Computed values

Q: What does GGA-PBE give for MnFePd (space group Fmm2)?
A: The volume is 13.0 Å³ per atom.

In experiments on unstrained ZnTe (P63mc), the volume is 27.59 Å³/atom (diffraction).
Task: estimate the GGA-PBE result for wurtzite ZnTe (space group #186) (-3% [0001] uniaxial strain).
Answer: volume 28.9 Å³ per atom

Q: What does PET-OMAD-S (machine-learned potential) give for TiAl (space group #65)?
A: The volume is 15.8 Å³ per atom.

Experiment gives CsCl (Pm-3m) a volume of 34.84 Å³/atom (diffraction).
Task: estimate the MS2 result for CsCl (space group #194).
Answer: volume 52.6 Å³ per atom

Q: What does DFT-LDA give for GeO (space group #129)?
A: The volume is 13.0 Å³ per atom.

Q: What does GGA-PBE give for CdInAlO4 (space group #74)?
A: The volume is 12.6 Å³ per atom.

Task: estimate the GGA-PBE result for Mg2Cd3STe4 (space group #8) (-2.4% [010] uniaxial strain).
Answer: volume 32.7 Å³ per atom

Task: estimate the GGA-PBE result for Cs4SnS4 (space group #215).
Answer: volume 40.1 Å³ per atom

Q: What does GGA-PBE give for Ge2SeTe (space group #166)?
A: The volume is 24.7 Å³ per atom.

Q: What does SevenNet-l3i5 (machine-learned potential) give for Si7C (space group #215)?
A: The volume is 17.9 Å³ per atom.

Task: estimate the PW91 result for Sb2Sc5N7 (space group I-4m2).
Answer: volume 16.1 Å³ per atom

Q: What does PBEsol+D3 give for Ga3AlSb4 (space group #115)?
A: The volume is 28.7 Å³ per atom.